DFT results

SrCrBi [P4/nmm]
functional: r2SCAN
volume: 29 Å³ per atom

Ag2SiP2 [I-42d]
functional: HSEsol
volume: 18 Å³ per atom

Tl2WSe4 [Pnma]
functional: r²SCAN+rVV10
volume: 30 Å³ per atom

CsAgFeF6 [C2/c]
functional: r2SCAN
volume: 17 Å³ per atom
observed: CsAgFeF6 (Pnma): volume 16.27 Å³/atom (diffraction)

CaIr4Be2Zn2 [I4/mmm]
functional: r2SCAN
volume: 15 Å³ per atom

Li4Co7O14 [C2/m]
functional: r²SCAN+U
volume: 9 Å³ per atom

Ge2SbTe2 [Cm]
functional: r²SCAN+D4
volume: 29 Å³ per atom

BeSiSe3 [P42/mnm]
functional: r²SCAN+rVV10
volume: 22 Å³ per atom

PuBC [Cmcm]
functional: PBE
volume: 12 Å³ per atom

BiF5 [Pmmn]
functional: r²SCAN+D4
volume: 15 Å³ per atom
observed: BiF5 (I4/m): volume 15.26 Å³/atom (diffraction)

Mg2CrRuO6 [R3]
functional: r²SCAN+U
volume: 10 Å³ per atom

SrVF4 [Cmc2_1]
functional: r²SCAN+U
volume: 14 Å³ per atom